HSE06 hybrid DFT run on γ-Si3N4 in Fd-3m finished: theoretical direct gap E_g,dir = 4.803 eV [experimental value: band gap = 4.8 eV (c (cubic))]
r2SCAN+SOC run on Au3In intermetallic in Pmmn, #59 finished: V/N = 18.2 A^3/atom [experimental value: volume = 17.98 Å³/atom (diffraction)]
DFT (PBEsol) run on BaGe2O5 (barium digermanate) in C2/c, #15 finished: lowest ω_opt(Γ) (< 0 if imaginary) = 21.90 cm-1, relative permittivity ε_r (electronic contribution, averaged over directions) = 4.162, static refractive index n(0) averaged over directions = 2.040
r2SCAN+D3(BJ) run on Hf2VS2Se4 in P3m1, #156 finished: calculated density = 6.402 g/cm^3, average nearest-neighbour interatomic distance = 2.557 Å, length of lattice vector a = 3.622 Å, lattice parameter c = 17.99 Å, average nearest-neighbor distance at the 6-coordinate V site = 2.493 Å